Fr2KYBr6 (Fm-3m, cubic) by hybrid DFT (HSE06) (remark: doubtful: it includes the strain energy of another functional's geometry) -> formation energy per atom -2.07 eV per atom
Mg2AuAg (Fm-3m, cubic), started as I4/mmm by DFT (r2SCAN) -> formation energy per atom -0.43 eV per atom
MnFe2Pt3 (P2/m, monoclinic) by optB88-vdW (remark: not the ground state; doubtful: it includes the strain energy of another functional's geometry) -> formation energy per atom -0.21 eV per atom
Cd2Si (Fm-3m) by DFT-LDA -> formation energy per atom 0.21 eV per atom
zinc orthostannate (I-42d, tetragonal) by DFT (PBEsol) -> formation energy per atom -1.45 eV per atom
chromium dinitride (P63/mmc, hexagonal) by hybrid DFT (HSE06) -> formation energy per atom 0.00 eV per atom
Pt5Al (P-62m, hexagonal) by hybrid DFT (HSE06) -> formation energy per atom -0.47 eV per atom
Au2CuSbSe4 (I-42m) by vdW-DF2 -> formation energy per atom 0.04 eV per atom
BaNiCuSi (P63mc, hexagonal) by DFT (r2SCAN) -> formation energy per atom -0.36 eV per atom
Mg2SiSe4 (Fd-3m, cubic) by optB88-vdW -> formation energy per atom -0.88 eV per atom
nickel nitride (P-6m2, hexagonal) by DFT-LDA -> formation energy per atom 0.07 eV per atom; vs measured: Ni3N (P6322): formation enthalpy = 0.81 kJ/mol (298 K)
Sc3CoAl3Ge2 (P-62m, hexagonal) by DFT-LDA (remark: doubtful: it includes the strain energy of another functional's geometry) -> formation energy per atom -0.80 eV per atom
magnesium germanide (P-62m, hexagonal) by optB88-vdW (remark: doubtful: it includes the strain energy of another functional's geometry) -> formation energy per atom -0.27 eV per atom; vs measured: Mg2Ge (Fm-3m): formation enthalpy = -114 kJ/mol
FrInTe2 (P63/mmc) by PET-MAD-S 1.6 (machine-learned potential) -> formation energy per atom -0.74 eV per atom
TiCo4Ge3 (I4/mmm) by DFT (PBEsol) -> formation energy per atom -0.32 eV per atom
HP1-silicon disulfide by SCAN+rVV10 -> formation energy per atom -0.82 eV per atom; vs measured: SiS2 (Ibam): formation enthalpy = -250 kJ/mol (298 K, thermochemical tables)